Computed values

* MnFe₄Co₃ [R3̄m], Li replacing Mn, 1 of 4 replaced: DFT-r2SCAN density of states within about 0.4 eV of the Fermi energy 0.462 states/eV per atom, spin polarization near the Fermi level -34.57 %, total spin magnetic moment of the cell 73.39 μB, maximum site-projected spin moment 3.254 μB
* CSiO₄ [P2₁]: DFT-r2SCAN a 4.466 Å, lattice parameter b 4.294 Å, unit-cell parameter c 6.158 Å
* FeNi₂S₄ [I4₁/amd], neutral S-site vacancy, 28-atom supercell: DFT-r2SCAN (remark: doubtful) density of states within about 0.4 eV of the Fermi energy 0.400 states/eV per atom, spin polarization near the Fermi level -40.89 %, total spin magnetic moment of the cell 7.145 μB, maximum site-projected spin moment 3.149 μB
* ZnSnGe₂O₇ [C2], neutral Zn antisite on the Ge site, pure-element reservoirs, 33-atom supercell: DFT-PBEsol formation energy 4.79 eV
* In₂Ga₂N₃As [Cm], neutral F interstitial defect, 32-atom supercell: DFT-HSE06 density of states within about 0.4 eV of the Fermi energy 0.056 states/eV per atom
* Pt₄Cu₃ [R3], Au replacing Pt (site 1 of 2), 1 of 16 replaced: WC density of states within about 0.4 eV of the Fermi energy 0.790 states/eV per atom
* PdCu₄In [F4̄3m]: HSE12 density of states within about 0.4 eV of the Fermi energy 0.230 states/eV per atom
* (100) ordered CdSe₀.₈Te₀.₂ surface [I4̄], 14.6 Å thick film: PET-OMat-S (machine-learned potential) surface energy 0.49 J m⁻²
* (101) SrFe₂P₂ surface [I4/mmm], 3.6 Å thick film: DFT-r2SCAN (remark: doubtful: it includes the strain energy of another functional's geometry) surface energy 1.13 J m⁻²
* HfNbCr₄ [F4̄3m], Co replacing Cr, 1 of 16 replaced: optB86b-vdW (remark: doubtful: it includes the strain energy of another functional's geometry) energy of substitution 0.03 eV
* K₃In₂Br₅ [I4/mmm]: DFT-PBEsol min. optical phonon freq. at Γ (imag. as negative) 14.71 cm^-1
* Pt₅NiCu₆ [Immm]: DFT-PBEsol Debye temperature derived from elastic moduli 296.3 K
* Ni₃Sb₂As₂ [P2₁/c], Ag replacing Ni (8-fold site), 1 of 12 replaced: TM density of states within about 0.4 eV of the Fermi energy 0.518 states/eV per atom
* Sr₃Al₂P₄ [C2/c], Se replacing P (site 1 of 2), 1 of 16 replaced: DFT-r2SCAN computed maximum gap around the Fermi energy 1.690 eV, computed gap between the highest occupied and lowest unoccupied levels 0.000 eV
* Ti₃InO [Cmcm], neutral Ti-site vacancy (15-fold site), 30-atom supercell: vdW-DF2 density of states within about 0.4 eV of the Fermi energy 0.715 states/eV per atom
* (110) AuIn₆Bi₂ surface [P2/m], 7.6 Å thick film: DFT-r2SCAN (remark: doubtful) work function φ 3.99 eV
* gamma-Sr₂GeSe₄: DFT-PBEsol computed band gap Eg 1.66 eV; vs measured: band gap = 2.0 eV (optical)
* Bi₂Se₃O₁₀ [C2/c], Mg replacing Bi, 1 of 4 replaced: DFT-PBEsol total spin magnetic moment of the cell 1 μB, maximum site-projected spin moment 0.140 μB
* (112̄0) TiNbMo₄Ru₂ surface [R3̄m], 11.0 Å thick film: r2SCAN+D3(BJ)-ATM density of states within about 0.2 eV of the Fermi energy 0.980 states/eV per atom
* GaBNP, neutral N-site vacancy in a sheet, pure-element reservoirs, 32-atom supercell: DFT-PBEsol formation energy 3.53 eV
* ScHfZr₂Ti₄ [Amm2]: DFT-r2SCAN density of states within about 0.4 eV of the Fermi energy 1.016 states/eV per atom, mixing energy relative to ScHfZr₆ and ScHfTi₆ in the Amm2 structure 12.87 meV atom⁻¹
* ordered Zr₀.₅Ti₀.₅Pd, (110)-oriented slab, roughly 13 angstroms thick, using the ordered phase's crystallographic axes, outermost palladium atoms replaced by zinc: DFT-HSE06 net spin moment 0.28 μ_B/atom
* LiZnPO₄ [I4̄]: MACE-MPA-0 (machine-learned potential) bulk modulus K 63 GPa
* HgZn₅SeTe₅ [Cm], neutral Te-site vacancy (site 2 of 5), 36-atom supercell: DFT-r2SCAN mean radial displacement of the defect's first coordination shell (positive outward) -0.243 Å, greatest distance moved by any host atom 1.342 Å
* (110) V₃S₄ surface [C2/m], 15.3 Å thick film: DFT-r2SCAN (remark: not the ground state; doubtful) density of states within about 0.2 eV of the Fermi energy 0.316 states/eV per atom, spin polarization near the Fermi level 73.21 %, maximum site-projected spin moment 1.999 μB
* (110) Cu₈As surface [I4/mmm], 10.8 Å thick film: DFT-r2SCAN work function φ 4.60 eV
* (010) WMo₂Si₆ surface [Fmmm], 7.8 Å thick film: rev-vdW-DF2 density of states within about 0.2 eV of the Fermi energy 0.529 states/eV per atom
* ordered Hf₀.₇₅Ti₀.₂₅Bi [Pmmn], neutral Bi antisite on the Ti site, pure-element reservoirs, 32-atom supercell: MACE-MPA-0 (machine-learned potential) (remark: doubtful: it includes the strain energy of another functional's geometry) formation energy 1.43 eV
* HfZrTiS₆ [Cm]: r2SCAN+D3(BJ) computed Eg^dir 0.737 eV
* Pt₂Cu₃ [C2/m], neutral Cu-site vacancy (site 2 of 2), 30-atom supercell: DFT-r2SCAN mean radial displacement of the defect's first coordination shell (positive outward) -0.023 Å, greatest distance moved by any host atom 0.040 Å
* In₃Ga₃P₂Sb₄ [Cm], neutral Sb antisite on the Ga site (next to 2 P and 2 Sb), pure-element reservoirs, 36-atom supercell: PET-OMAD-S (machine-learned potential) formation energy 0.92 eV
* Hf₂ZrTiSi₈ [C222], Al replacing Si (next to 2 Hf, 5 Si, 2 Ti and 1 Zr), dopant: Al, 12.5%: DFT (LDA) density of states within about 0.4 eV of the Fermi energy 0.442 states/eV per atom